With PET-OMat-S (machine-learned potential), we obtain for RuCoSi2 (P4/mmm) a lowest optical phonon frequency at Γ (imaginary shown as negative) of 120.2 cm⁻¹.
With HSE06@PBE, we obtain for W4S5Te3 (Pm) (under 2 GPa pressure) (remark: doubtful: the step to a band edge, which was taken from another method's bands, may not hold here) a computed direct gap Eg,dir of 1.054 eV.
Calculations on CrRe2MoO12 (P4mm) with r2SCAN yield an electronic DOS in a window of about ±0.4 eV centered on the Fermi energy of 0.231 states/eV per atom.
Calculations on KYTi2O6 (P4/mmm) with MACE-MPA-0 (machine-learned potential) yield a Voigt–Reuss–Hill shear modulus of 97.77 GPa, a Young's modulus (Voigt–Reuss–Hill average) of 248.8 GPa, an elastic tensor component C11 of 306.0 GPa, an elastic tensor component C12 of 108.7 GPa, an elastic tensor component C13 of 115.3 GPa and an elastic tensor component C33 of 355.0 GPa.
Calculations on Sr2PbTi3O9 (P4/mmm) (under 4 GPa pressure) with PBE yield a me* of 0.61 m_0.
Calculations on TaNbMoP3 (P3m1) (biaxial ε∥ = +2%, (0001) plane) with PBEsol yield an electronic DOS in a window of about ±0.2 eV centered on the Fermi energy of 0.361 states/eV per atom, a strain energy of 10.37 meV/atom and a mean in-plane stress σ∥ (positive = tensile) of 5.666 GPa.
With PBE, we obtain for WMoO6 (Cmcm) (ordering with Cmcm symmetry, 100% of pairs unlike) a formation energy from the elements of -2.1 eV per atom.
Calculations on Ga3AlAs4 (R3m) ([1-100] axis strained uniaxially by -1%) with PBEsol yield a strain energy of 0.789 meV/atom and a σ (uniaxial, tension positive) of -1.112 GPa.
Calculations on InSbNAs (P3m1) with LDA yield an atomic volume of 22 A^3/atom.
With SevenNet-l3i5+D3(BJ) (machine-learned potential), we obtain for Mg2TiHfO6 (R3) (remark: without LO-TO splitting) an ω_max(Γ) of 680 cm⁻¹.
Calculations on HfWN2 (Imm2) with r2SCAN (remark: doubtful: it includes the strain energy of another functional's geometry) yield a formation energy from the elements of -1.0 eV per atom.
With HSE06@PBE, we obtain for an atomically thin sheet of GeBi2Te4 a computed direct gap Eg,dir of 1.536 eV.
With r2SCAN+rVV10, we obtain for ThMoB4 (Cmmm) (remark: doubtful: it includes the strain energy of another functional's geometry) a formation energy from the elements of -0.6 eV per atom.
Calculations on TiCrCSi (R3m) with PET-OMat-S (machine-learned potential) yield an atomic volume of 12 A^3/atom.
As measured, unstrained NiSi2 (Fm-3m) has a volume of 13.17 Å³/atom (diffraction). Calculations on CaF2-type nickel disilicide ([110] axis strained uniaxially by -0.75%) with MACE-MPA-0 (machine-learned potential) yield an atomic volume of 13 A^3/atom.
Calculations on K5AgS3 (P-62m) (+1.5% biaxial strain in the (0001) plane) with PBE+D4 yield a me* of 0.31 m_0.
With Tersoff (force field), we obtain for Ge5Si3 (P3m1) (under 4 GPa pressure) a lowest optical phonon frequency at Γ (imaginary shown as negative) of 79.17 cm⁻¹.
Calculations on ZnSnS2 (P4mm) with optB88-vdW yield a formation energy from the elements of -0.4 eV per atom.
Calculations on NbSiC2 (P3m1) ([1-100] axis strained uniaxially by +0.75%) with PBE yield an electronic DOS in a window of about ±0.4 eV centered on the Fermi energy of 0.411 states/eV per atom.
With PBE, we obtain for Sc2MnAlO6 (P4/mmm) (under 8 GPa pressure) an electronic DOS in a window of about ±0.2 eV centered on the Fermi energy of 0.320 states/eV per atom, a spin polarization near the Fermi level of -56.76 % and a maximum spin magnetic moment on a single atom of 2.227 μB.
Calculations on HfZrN2 (P-6m2) (biaxial ε∥ = +0.8%, (0001) plane) with PBEsol yield a computed Eg of 0.0 eV.
Calculations on MnFeGa4O8 (F-43m) with r2SCAN (remark: not the ground state) yield a maximum spin magnetic moment on a single atom of 4.375 μB.
With r2SCAN, we obtain for an atomically thin sheet of HfZrSe2Te2 (uniaxially strained by +2% along a shortest lattice vector) a computed Eg of 0.0 eV.
Calculations on CsFeGeO4 (P63) with PBE+U yield an atomic volume of 19 A^3/atom.
With PBE, we obtain for InBSb2 (P-4m2) (-2% biaxial strain in the (001) plane) (remark: without LO-TO splitting) an ω_max(Γ) of 488 cm⁻¹.
Calculations on Cd2HgS2Se (Imm2) with PET-MAD-S 1.6 (machine-learned potential) yield a lowest optical phonon frequency at Γ (imaginary shown as negative) of 27.60 cm⁻¹.
Calculations on BeMg3Hg3Se7 (R3m) with LDA yield a mass per unit volume of 5.791 g/cm³, a mean nearest-neighbor separation of 2.498 Å, a lattice constant a of 4.141 Å, a c-axis length of 71.63 Å and a mean distance between the Se site and its first-shell neighbors of 2.548 Å.
With AM05, we obtain for NaCd3 (Pm-3m) an incompressibility of 40 GPa.
With r2SCAN, we obtain for Ba3ZrTi2O9 (P4mm) ([001] axis strained uniaxially by -0.5%) a lattice constant a of 4.086 Å, a c-axis length of 12.13 Å, a mass per unit volume of 6.091 g/cm³, a mean nearest-neighbor separation of 2.162 Å, a shortest bond length from O to its first coordination sphere of 1.904 Å and a maximum distance from O to its first-shell neighbors of 2.104 Å.
With PET-OMat-S (machine-learned potential), we obtain for CrFeBSb (Pmn21) a formation energy from the elements of 0.3 eV per atom.
With PBE, we obtain for TiNbAlC (P-3m1) an electronic DOS in a window of about ±0.2 eV centered on the Fermi energy of 0.313 states/eV per atom.
In the lab, YNbO4 (M fergusonite (monoclinic), C2/c) at ambient pressure shows a highest zone-centre phonon of 815 cm⁻¹ (powder, Raman-active modes only, Raman spectroscopy). Calculations on YNbO4 (Cmmm) (at 3 GPa) with MACE-MPA-0 (machine-learned potential) (remark: without LO-TO splitting) yield an ω_max(Γ) of 759 cm⁻¹.